First-principles data

According to hybrid DFT (HSE06), BaCu2O4 (Cmmm, no. 65) has a theoretical band gap of 2.65 eV.
At the r²SCAN+rVV10 level, silicon disulfide (SiS2) (P4_2/nmc, no. 137) shows a volume of 20.9 Å³/atom. In experiments on SiS2 (I-42d), the volume is 21.34 Å³/atom (diffraction).